Compound	Space group	Case	measured	Method	Remark	Result
Bi3SbSTe5	Cm	-	-	HSE06+D3(BJ)	-	theoretical largest E$_{g}$ near the Fermi energy 0.654 eV; theoretical energy gap between occupied and unoccupied states 0.654 eV
monoclinic WO$_{3}$	No. 14	selenium dopant on a tungsten site (site 2 of 2), 1 of 8 replaced	undoped WO3 (monoclinic, P21/c): band gap = 2.8 eV	evGW0@r2SCAN	doubtful: the k-mesh, or the interpolation on it, may be too coarse	theoretical largest E$_{g}$ near the Fermi energy 2.421 eV; theoretical energy gap between occupied and unoccupied states 2.421 eV
tetragonal Cu$_{2}$CdO$_{4}$	No. 88	-	-	HSE06	-	theoretical largest E$_{g}$ near the Fermi energy 1.758 eV; theoretical energy gap between occupied and unoccupied states 1.758 eV
lithium niobate-type MgTiO$_{3}$	-	tantalum dopant on a titanium site, 1 of 8 replaced	undoped MgTiO3 (geikielite, R-3): band gap = 3.7 eV	HSE06	-	theoretical largest E$_{g}$ near the Fermi energy 4.638 eV; theoretical energy gap between occupied and unoccupied states 0.000 eV; total magnetization of the cell 1 μ_B; max. atomic spin moment m$_{s}$ 0.258 μ_B
Ge6S3Se2Te	Cm	neutral S-on-Se antisite (site 2 of 2), 36-atom cell	-	CAM-B3LYP	-	theoretical largest E$_{g}$ near the Fermi energy 3.012 eV; theoretical energy gap between occupied and unoccupied states 3.012 eV
monoclinic ScGa$_{3}$Al$_{3}$N$_{7}$	No. 8	carbon dopant on a nitrogen site (site 3 of 7), 1 of 21 replaced	-	DD-r2SCANH	doubtful	theoretical largest E$_{g}$ near the Fermi energy 2.260 eV
Cd3S2Te	P63mc	Ga substituting for Cd (next to 1 S and 3 Te), 1 in 18	-	HSE06	-	theoretical largest E$_{g}$ near the Fermi energy 0.450 eV; theoretical energy gap between occupied and unoccupied states 0.000 eV
tetragonal CuZn$_{2}$AlS$_{4}$	No. 121	germanium dopant on an aluminum site, 1 of 5 replaced	-	HSE06	doubtful	theoretical largest E$_{g}$ near the Fermi energy 1.163 eV
orthorhombic Pb$_{3}$O$_{4}$	No. 55	zinc dopant on a lead site (site 2 of 2), 1 of 12 replaced	undoped Pb3O4 (red lead, P42/mbc): band gap = 2.14 eV	B3PW91	-	theoretical largest E$_{g}$ near the Fermi energy 2.496 eV; theoretical energy gap between occupied and unoccupied states 2.496 eV
CaTi2O4-type MgAl$_{2}$O$_{4}$	-	sulfur dopant on an oxygen site (next to 2 Al and 2 Mg), 1 of 40 replaced	-	r2SCAN	-	theoretical largest E$_{g}$ near the Fermi energy 4.729 eV; theoretical energy gap between occupied and unoccupied states 4.729 eV
RbAuI4O12	P1	neutral Au interstitial, 36-atom cell	undoped RbAuI4O12 (C2): band gap = 2.5 eV	LDA	doubtful	theoretical largest E$_{g}$ near the Fermi energy 1.075 eV
monoclinic HNiOCl	No. 8	antimony dopant on a nickel site, 1 of 9 replaced	-	HSE06	-	theoretical largest E$_{g}$ near the Fermi energy 2.956 eV; theoretical energy gap between occupied and unoccupied states 0.663 eV; total magnetization of the cell 15 μ_B; max. atomic spin moment m$_{s}$ 1.719 μ_B
triclinic In$_{6}$Al$_{2}$P$_{5}$As$_{3}$	No. 1	-	-	HSE06	-	theoretical largest E$_{g}$ near the Fermi energy 1.450 eV; theoretical energy gap between occupied and unoccupied states 1.450 eV
cubic PtN$_{2}$	No. 205	-	-	HSE06	-	theoretical largest E$_{g}$ near the Fermi energy 2.455 eV; theoretical energy gap between occupied and unoccupied states 2.455 eV
monoclinic K$_{2}$PbZrSe$_{4}$	No. 10	arsenic dopant on a selenium site (6-fold site), 1 of 16 replaced	-	HSE06	-	theoretical largest E$_{g}$ near the Fermi energy 0.964 eV; theoretical energy gap between occupied and unoccupied states 0.000 eV
rhombohedral YBiO$_{3}$	No. 161	-	YBiO3 (defective fluorite-type cubic, Fm-3m): smallest direct gap = 3.6 eV (film, spectroscopic ellipsometry and optical transmission)	r2SCAN	-	theoretical largest E$_{g}$ near the Fermi energy 3.552 eV; theoretical energy gap between occupied and unoccupied states 3.552 eV
MgCd2S2Se	Cm	neutral Mg interstitial, 36-atom cell	-	r2SCAN+D3(BJ)	-	theoretical largest E$_{g}$ near the Fermi energy 1.125 eV; theoretical energy gap between occupied and unoccupied states 0.434 eV
orthorhombic K$_{2}$PdF$_{3}$Cl	No. 38	-	-	HSE06	-	theoretical largest E$_{g}$ near the Fermi energy 3.472 eV; theoretical energy gap between occupied and unoccupied states 3.472 eV
rhombohedral Mg$_{3}$Zn$_{4}$Se$_{7}$	No. 160	neutral zinc monovacancy (site 4 of 4), simulation box of 42 atoms	-	r2SCAN	doubtful	theoretical largest E$_{g}$ near the Fermi energy 1.840 eV
LiCdInSe3	Cm	P substituting for Se (next to 1 Cd, 2 In and 1 Li), 1 in 18	-	HSE06	-	theoretical largest E$_{g}$ near the Fermi energy 1.859 eV; theoretical energy gap between occupied and unoccupied states 0.000 eV
tetragonal Tl$_{2}$CdGeSe$_{4}$	No. 121	neutral germanium on the selenium site, simulation box of 32 atoms	undoped Tl2CdGeSe4 (tetragonal, I-42m): band gap = 1.71 eV	r2SCAN	-	theoretical largest E$_{g}$ near the Fermi energy 0.330 eV; theoretical energy gap between occupied and unoccupied states 0.177 eV
rhombohedral Ba$_{2}$MgB$_{2}$O$_{6}$	No. 166	-	-	DD-PBE0	-	theoretical largest E$_{g}$ near the Fermi energy 7.910 eV; theoretical energy gap between occupied and unoccupied states 7.910 eV
Hf2SnGeO8	Pm	Cl substituting for O (site 5 of 8), 1 in 16	-	mBJ	-	theoretical largest E$_{g}$ near the Fermi energy 2.989 eV; theoretical energy gap between occupied and unoccupied states 0.000 eV
hexagonal perovskite barium nickel trioxide	-	-	-	r2SCAN+rVV10	-	theoretical largest E$_{g}$ near the Fermi energy 1.650 eV; theoretical energy gap between occupied and unoccupied states 1.650 eV
monoclinic Mg$_{3}$Cd$_{2}$Zn$_{3}$O$_{8}$	No. 8	nitrogen dopant on an oxygen site (site 4 of 8), 1 of 16 replaced	-	GW (G0W0@r2SCAN)	-	theoretical largest E$_{g}$ near the Fermi energy 1.659 eV; theoretical energy gap between occupied and unoccupied states 1.659 eV
trigonal InGa$_{4}$Al$_{3}$N$_{8}$	No. 156	neutral indium on the gallium site (site 1 of 4), simulation box of 48 atoms	-	HSE06	-	theoretical largest E$_{g}$ near the Fermi energy 2.145 eV; theoretical energy gap between occupied and unoccupied states 2.145 eV
Ba3LaRu2O9	P63/mmc	S substituting for O (6-fold site), 1 in 18	-	PBEsol0	doubtful: the cell isn't fully relaxed	theoretical largest E$_{g}$ near the Fermi energy 1.232 eV; theoretical energy gap between occupied and unoccupied states 1.232 eV; total magnetization of the cell 6 μ_B; max. atomic spin moment m$_{s}$ 0.890 μ_B
tetragonal Ga$_{2}$Te$_{5}$	No. 87	-	Ga2Te5 (I4/m): smallest direct gap = 1.36 eV (film, optical absorption corrected for scattering)	PBEsol	-	theoretical largest E$_{g}$ near the Fermi energy 0.754 eV; theoretical energy gap between occupied and unoccupied states 0.754 eV
monoclinic In$_{4}$Ga$_{3}$AlP$_{8}$	No. 6	neutral gallium monovacancy (site 2 of 3), simulation box of 32 atoms	-	DD-RSH-CAM	doubtful	theoretical largest E$_{g}$ near the Fermi energy 1.257 eV; total magnetization of the cell 0.250 μ_B; max. atomic spin moment m$_{s}$ 0.059 μ_B
monoclinic In$_{2}$Si$_{2}$O$_{7}$	No. 12	-	-	r2SCAN+D3(BJ)-ATM	-	theoretical largest E$_{g}$ near the Fermi energy 3.669 eV; theoretical energy gap between occupied and unoccupied states 3.669 eV
monoclinic ZrVSi$_{2}$O$_{7}$	No. 5	neutral oxygen monovacancy (site 3 of 4), simulation box of 33 atoms	-	HSE06	-	theoretical largest E$_{g}$ near the Fermi energy 2.227 eV; theoretical energy gap between occupied and unoccupied states 2.227 eV; total magnetization of the cell 9 μ_B; max. atomic spin moment m$_{s}$ 2.625 μ_B
triclinic InGa$_{2}$AlP$_{4}$	No. 1	neutral gallium monovacancy (site 2 of 2), simulation box of 48 atoms	-	HSE06	-	theoretical largest E$_{g}$ near the Fermi energy 1.927 eV; theoretical energy gap between occupied and unoccupied states 0.000 eV